iron oxide FeO<sub>2</sub> (space group P4<sub>2</sub>/mnm)
functional: r2SCAN
largest atomic magnetic moment: 2.93 Bohr magnetons

cobalt bromide CoBr<sub>2</sub> (space group Pnnm)
functional: r2SCAN+U
largest atomic magnetic moment: 2.66 Bohr magnetons
saturation magnetic polarisation J<sub>s</sub>: 0.00 T
E(lowest non-FM order) − E(FM): -33 meV per magnetic atom
observed: CoBr2 (P-3m1): ordered moment 2.86 μB (for Co, 4.2 K)

LiCrO2 (space group I41/amd)
functional: r2SCAN+U
largest atomic magnetic moment: 2.41 Bohr magnetons
saturation magnetic polarisation J<sub>s</sub>: 0.00 T
E(lowest non-FM order) − E(FM): -48 meV per magnetic atom
observed: LiCrO2 (R-3m): ordered moment 2.68 μB (for Cr, neutron diffraction)

Mn<sub>5</sub>ZrSi<sub>8</sub>O<sub>24</sub> (space group P2)
functional: r2SCAN+U+rVV10
remark: the magnetic order is undecided
largest atomic magnetic moment: 4.27 Bohr magnetons
saturation magnetic polarisation J<sub>s</sub>: 0.62 T
E(lowest non-FM order) − E(FM): 0.0 meV per magnetic atom